DFT results

PBE0 run on AlGa3In2As6 (P3m1, no. 156), biaxially strained by +1% in the (0001) plane finished: calculated direct band gap = 1.431 eV
HSE06 run on AlPO4 (I-4) finished: calculated direct band gap = 7.558 eV
PBE0@PBE run on Zr5SiN8 (F-43m, no. 216) finished: calculated direct band gap = 2.731 eV
GW (G₀W₀@PBE) run on Mo4S5Se3 (Pm, no. 6), biaxially strained by -2.4% in the (001) plane finished: calculated direct band gap = 1.368 eV
LDA run on zinc tin phosphide (P-4m2, no. 115) finished: calculated direct band gap = 0.571 eV; vs observed: ZnSnP2 (I-42d): band gap = 1.67 eV (295 K, band-to-band photoluminescence)
HSE06@PBE run on As2Te2Se (R3m, no. 160) finished: calculated direct band gap = 0.373 eV
HSE06@PBE run on InGa2P3 (P3m1, no. 156), biaxially strained by -0.75% in the (0001) plane finished: calculated direct band gap = 1.810 eV
PBE+D3(BJ) run on platinum diselenide (P-3m1, no. 164), lattice parameters set to HfSe2 values finished: calculated direct band gap = 0.814 eV
r2SCAN run on MoWS2Se2 (P-6m2, no. 187), biaxially strained by -4.5% in the (0001) plane finished: calculated direct band gap = 1.453 eV; vs observed: MoWS2Se2 (alloy, P63/mmc): optical gap = 1.74 eV (nanostructure, UV-Vis absorbance)
LDA run on SnSi13 (R3, no. 146) finished: calculated direct band gap = 1.383 eV
PBE0 run on SnGe13 (Cm, no. 8), biaxially strained by -1% in the (010) plane finished: calculated direct band gap = 0.687 eV
HSEsol run on Sc4Y3N7 (R-3m, no. 166), R-3m-ordered, unlike-pair fraction 43% finished: calculated direct band gap = 1.684 eV
r2SCAN run on SbGa7PAs7 (Cm) finished: calculated direct band gap = 0.626 eV
PBE+D3(BJ) run on Ga4Se3S (P3m1), +2% biaxial strain in the (0001) plane finished: calculated direct band gap = 0.494 eV
B3LYP run on rhombohedral beta-CuCNS finished: calculated direct band gap = 4.132 eV; vs observed: CuCNS (rhombohedral beta-CuCNS, R3m): smallest direct gap = 3.84 eV (film, UV-vis absorption)
PBEsol run on Ag2MgSiO4 (I-4, no. 82) finished: calculated direct band gap = 0.942 eV